Within DFT (PBE), Al5GaAs2P4 (Pm, monoclinic) is found to have a theoretical band gap of 1.49 eV. Within PET-MAD-S 1.6 (machine-learned potential), the (110) surface of KNaGeF6 (F-43m) (8.8 Å film) is found to have a surface formation energy of 0.39 J/m^2. Within DFT (PBE), Ti(Sc) (4-fold site) in scandium orthoaluminate (ScAlO3) (Cm, monoclinic) (dopant: Ti, 16.7%) is found to have an a-axis length of 12.65 Å, a lattice constant b of 3.110 Å, a c lattice constant of 5.940 Å, an average of the 4 shortest interatomic distances from the doping site of 1.889 Å and a change in cell volume per atom of -1.104 %. Within DFT (PBE), TlTi3C (Pm-3m, cubic) is found to have a near-Fermi-level density of states (DOS, window half-width ≈ 0.4 eV) of 0.770 states/eV per atom. Pb(Sn) (site 2 of 2) in Sn2AuCu5 (Amm2, orthorhombic) (dopant: Pb, 25%) was studied in DFT (PBEsol), where its near-Fermi-level density of states (DOS, window half-width ≈ 0.4 eV) equals 0.284 states/eV per atom. Within r2SCAN+D3(BJ), a (11-20)-oriented YKS2 surface (R-3m, rhombohedral) (t_film = 6.1 Å) is found to have a theoretical direct band gap of 2.159 eV. Within PET-OMat-S+D3(BJ) (machine-learned potential), Bi5SbSeTe8 (Cm) is found to have a lowest zone-center optical phonon frequency (negative if imaginary) of 34.88 cm⁻¹. Within DFT (PBE), V(N) (q = 0) (next to 1 Al and 3 Y) in AlY2N3 (R3, rhombohedral) (24-atom supercell, referenced to the pure elements) (remark: doubtful: it includes the strain energy of another functional's geometry) is found to have a formation energy E_f of 4.18 eV. Within optB86b-vdW, TiTaNbC3 (P3m1) is found to have a near-Fermi-level density of states (DOS, window half-width ≈ 0.4 eV) of 0.336 states/eV per atom. ZnCdTe2 (P-4m2) was studied in DFT (PBEsol), where its highest Gamma-point phonon wavenumber of the calculated cell equals 173.6 cm⁻¹ and its mixing enthalpy with respect to F-43m CdTe and F-43m ZnTe equals 10.28 meV atom⁻¹. Within DFT-LDA, Nb2TaZrHfN5 (Imm2, orthorhombic) is found to have a near-Fermi-level density of states (DOS, window half-width ≈ 0.4 eV) of 0.372 states/eV per atom. Within DFT (PBEsol), InGaP2 (Cm) (remark: doubtful) is found to have an effective mass of electrons of 0.22 m_e. Experiment gives InGaP2 (alloy, F-43m) an electron mass of 0.092 m_e (film, optically detected cyclotron resonance).